Calculated properties

eta-AuSn4 (Ccce) | LAK (remark: doubtful: it includes the strain energy of another functional's geometry) | formation enthalpy 0.2 eV per atom; vs observed: AuSn4 (Aea2): formation enthalpy = -39.5 kJ/mol (solution calorimetry)
InVO4 (Cmmm) | PW91 (remark: doubtful: it includes the strain energy of another functional's geometry) | formation enthalpy -1.9 eV per atom